Computed values

MoPt5 (space group Cmmm) was studied in DFT (PBEsol), where its minimum optical phonon frequency ω_min at the Γ point (imaginary modes negative) equals 95.99 cm^-1.

Within MACE-MPA-0 (machine-learned potential), Rb4Pd2SeS3 (space group Cm) is found to have an atomic volume of 28.1 Å^3/atom.

Within HISS, rutile SnO2 (space group P42/mnm) (+1.2% biaxial strain in the (110) plane) is found to have a calculated band gap of 3.75 eV. Experiment gives unstrained SnO2 (P42/mnm) a band gap of 3.6 eV (300 K, optical).

Ba2MgRh (space group R3m) was studied in DFT (PBEsol), where its minimum optical phonon frequency ω_min at the Γ point (imaginary modes negative) equals 53.31 cm^-1.

Within BEEF-vdW, CuAu-ordered CuInS2 (space group P-4m2) (-0.5% biaxial strain in the (001) plane) is found to have an atomic volume of 22.2 Å^3/atom. In experiments on unstrained CuInS2 (I-42d), the volume is 21.22 Å³/atom (diffraction).

Within SevenNet-0 (machine-learned potential), Zr6Al2GaN3 (space group C2/m) is found to have an atomic volume of 16.6 Å^3/atom.

CrNi4 (space group I4/m) was studied in HSE06 hybrid DFT, where its C33 equals 311.8 GPa, its C44 equals 141.8 GPa, its polycrystalline Poisson's ratio ν (Hill average) equals 0.331, its polycrystalline longitudinal sound velocity equals 6.302 km/s, its transverse wave speed c_T in a polycrystalline solid equals 3.164 km/s and its elastic-constant Debye temperature T_D equals 483.5 K.

silver gallate (space group I-42d) was studied in HSE06 hybrid DFT, where its atomic volume equals 13.7 Å^3/atom. Experimentally, AgGaO2 (Pna21) has a volume of 13.59 Å³/atom (293 K, diffraction).

Within PET-MAD-S 1.6 (machine-learned potential), Rb2KTlI4 (space group P2/m) (remark: without LO-TO splitting) is found to have a top zone-centre optical mode of 108 cm^-1.

Within HSE06 hybrid DFT, YLaIrZn (space group F-43m) is found to have an atomic volume of 22.8 Å^3/atom.

Cd3HgZn2Se6 (space group Cm) was studied in DFT-LDA (remark: doubtful: it includes the strain energy of another functional's geometry), where its E_f equals -0.49 eV atom⁻¹.

InPS3Se (space group P1) was studied in PBEsol+D3(BJ), where its hole effective mass (harmonic mean over directions) equals 0.775 m_0.

SrCd3O4 (space group Pm-3m) was studied in DFT-LDA, where its atomic volume equals 13.5 Å^3/atom.

Within PET-OMAD-S (machine-learned potential), MgCd3S2Te2 (space group Pm) (remark: without LO-TO splitting) is found to have a top zone-centre optical mode of 337 cm^-1.

CaZnBr2 (space group R-3m) was studied in HSE06 hybrid DFT (remark: without LO-TO splitting), where its top zone-centre optical mode equals 235 cm^-1.

CdMg2Te3 (space group Cc) was studied in PBEsol+D3, where its E_f equals -0.62 eV atom⁻¹.

Ti3Fe (space group Immm) was studied in HSE06 hybrid DFT, where its E_f equals 0.06 eV atom⁻¹.

Within DFT-LDA, CsSnTe3 (space group P-1) is found to have an electron effective mass m* of 0.42 m_0.

NiIn2 (space group Fm-3m) (+1% biaxial strain in the (001) plane) was studied in WC (remark: without LO-TO splitting), where its top zone-centre optical mode equals 180 cm^-1.

Cs2PdH4 (space group P42/mnm) (+3.6% uniaxial strain along [001], other dimensions held) was studied in B3PW91, where its calculated band gap equals 4.57 eV.

Within DFT-LDA, In3BSbAs3 (space group Amm2) (remark: without LO-TO splitting) is found to have a top zone-centre optical mode of 521 cm^-1.

Within BLYP, CsK2InCl6 (space group R-3) is found to have an atomic volume of 38.0 Å^3/atom.

RbZnAs (space group P63/mmc) was studied in r2SCAN meta-GGA, where its calculated direct band gap equals 0.706 eV.

Pb2Hg3Te5 (space group I-4m2) was studied in r2SCAN meta-GGA (remark: without LO-TO splitting), where its top zone-centre optical mode equals 130 cm^-1.

Within HSE06 hybrid DFT, molybdenum diphosphide (space group C2/m) (at 3 GPa) is found to have a calculated band gap of 0.00 eV. Measurements on MoP2 (orthorhombic Cmc21) at ambient pressure find a band gap of 0 eV (metallic, no gap).

CdPbSSe (space group R3m) was studied in MACE-MPA-0 (machine-learned potential), where its E_f equals -0.49 eV atom⁻¹.

Within r2SCAN50, NaFeI4 (space group I-4) is found to have a calculated band gap of 5.51 eV.

Y2AgPt5P2 (space group I4mm) was studied in r2SCAN meta-GGA, where its E_f equals -0.94 eV atom⁻¹.

Within PET-MAD-S 1.6 (machine-learned potential), In3GaAsSb3 (space group R3m) is found to have an atomic volume of 31.8 Å^3/atom.

CdZnSSe (space group P3m1) (-2.4% biaxial strain in the (0001) plane) was studied in HSE06 hybrid DFT, where its minimum optical phonon frequency ω_min at the Γ point (imaginary modes negative) equals 26.50 cm^-1.

Within DFT (PBEsol), ScSeH (space group P-6m2) is found to have an electron effective mass m* of 0.18 m_0.

Within DFT-LDA, Cu4TiTe4 (space group I-42m) (+1.5% uniaxial strain along [110]) is found to have a calculated direct band gap of 1.179 eV.